First-principles data

monoclinic Y$_{2}$O$_{3}$ (space group C2/m, monoclinic)
functional: PBE0@PBE
computed minimum direct band gap: 6.779 eV
lab value: Y2O3 (cubic, Ia-3): band gap = 5.6 eV

SnGeS$_{2}$Se$_{2}$, nanosheet, uniaxial Δa/a$_{0}$ = +2%, with a the shortest lattice vector
functional: WC
computed minimum direct band gap: 0.425 eV

Ga$_{3}$InSe$_{2}$S$_{2}$ (space group P3m1, trigonal)
functional: HSE06@PBE
computed minimum direct band gap: 1.477 eV

HfSSe (space group P6$_{3}$mc, hexagonal), pressurized to 1 GPa
functional: r2SCAN+D3(BJ)
computed minimum direct band gap: 1.112 eV

Nb$_{2}$ZnCdS$_{7}$ (space group C2, monoclinic), +1.5% (001) biaxial strain, out-of-plane dimension fixed
functional: PBE0@PBE
computed minimum direct band gap: 2.350 eV

ordered GaSe$_{0.5}$S$_{0.5}$, nanosheet
functional: HSE03
computed minimum direct band gap: 3.194 eV

Pb₂SSeTe₂Zn₂ (space group P3m1)
functional: optB88-vdW+U
computed minimum direct band gap: 1.260 eV

Ga$_{3}$PAs$_{2}$ (space group Imm2, orthorhombic)
functional: GGA-PBEsol
computed minimum direct band gap: 0.844 eV

Pb2HfTiO6 (space group P4/mmm), at 6 GPa
functional: GGA-PBEsol
computed minimum direct band gap: 1.601 eV

Na2ZnS2 (space group Ibam)
functional: GGA-PBE
computed minimum direct band gap: 2.367 eV

β-quartz SiO$_{2}$, biaxially strained by -0.8% in the (10-10) plane
functional: GLLB-SC
computed minimum direct band gap: 9.805 eV
lab value: unstrained SiO2 (P42/mnm): optical gap = 8.75 eV (single crystal, 290 K, optical absorption threshold)

MgSiN$_{2}$ (space group R3m, rhombohedral)
functional: HSE06@PBE
computed minimum direct band gap: 2.788 eV
lab value: MgSiN2 (Pna21): smallest direct gap = 6.35 eV (film, optical transmittance)

ordered Mg$_{0.5}$Zn$_{0.5}$O (space group R3m, rhombohedral), pressurized to 8 GPa
functional: rSCAN
computed minimum direct band gap: 2.353 eV
lab value: Mg0.5Zn0.5O (alloy, P63mc): band gap = 4.5 eV (film)

SnSSe (space group P-3m1, trigonal)
functional: GW (G₀W₀@PBE)
computed minimum direct band gap: 1.717 eV

TiGeO4 (space group Cmmm)
functional: LDA
computed minimum direct band gap: 1.160 eV

PbAs$_{2}$O$_{6}$ (space group P-31m, trigonal)
functional: GGA-PBE
computed minimum direct band gap: 2.634 eV

ordered W$_{0.5}$Mo$_{0.5}$O$_{3}$ (space group Fm-3m, cubic), uniaxially strained by +1% along [111]
functional: TPSS
computed minimum direct band gap: 0.235 eV

SnGeSi6 (space group P-42m), at 2 GPa
functional: r²SCAN
computed minimum direct band gap: 0.284 eV

Hf2N2O (space group Cmc21)
functional: r²SCAN
computed minimum direct band gap: 3.816 eV

KLiTa2O6 (space group C2), +1% biaxial strain in the (010) plane
functional: PBE0@PBE
computed minimum direct band gap: 6.981 eV

Sn3SiO8 (space group Cmmm), +3% biaxial strain in the (100) plane
functional: GGA-PBE
computed minimum direct band gap: 0.607 eV

perovskite SnCdO$_{3}$
functional: GGA-PBE
computed minimum direct band gap: 0.443 eV
lab value: optical gap = 3.0 eV (at an unstated temperature)

ordered Hf$_{0.5}$Zr$_{0.5}$O$_{2}$ (space group R-3m, rhombohedral), pressurized to 6 GPa
functional: RPBE
computed minimum direct band gap: 3.827 eV

SiWO5 (space group I4mm), at 10 GPa
functional: HSE06@PBE
computed minimum direct band gap: 3.752 eV